First-principles data

- AgCd2InS4 (space group #121), at 3 gigapascals: GW (G0W0 from HSE06) theoretical minimum direct band gap 2.059 eV
- AcAg2BS4 (space group I222), -2.4% uniaxial strain along [100]: r2SCAN meta-GGA theoretical minimum direct band gap 0.988 eV
- AgSbF6 (space group #148): TASK theoretical minimum direct band gap 2.718 eV
- HfS3 (space group #11), under +5.4% shear between [100] and [010]: r2SCANh theoretical minimum direct band gap 1.809 eV; vs experiment: HfS3 (monoclinic ZrSe3-type, P21/m): smallest direct gap = 2.3 eV (nanostructure, UV-vis-NIR absorption)
- MgCd2ZnSe4 (space group Pm), at 0.5 GPa: DD-RSH-CAM theoretical minimum direct band gap 2.649 eV
- Ta2O5 (space group C2/m): HSE06 hybrid DFT (remark: doubtful: a label or description may not fit the structure that was computed) theoretical minimum direct band gap 4.356 eV; vs experiment: Ta2O5 (Amm2): band gap = 4.0 eV (powder, diffuse reflectance)
- In2Ga5As7 (space group #160): r2SCAN meta-GGA theoretical minimum direct band gap 0.281 eV
- MgO (space group Fm-3m), +3.6% biaxial strain in the (110) plane, other dimensions held: HSE06 hybrid DFT theoretical minimum direct band gap 5.727 eV; vs experiment: unstrained MgO (Fm-3m): band gap = 7.6 eV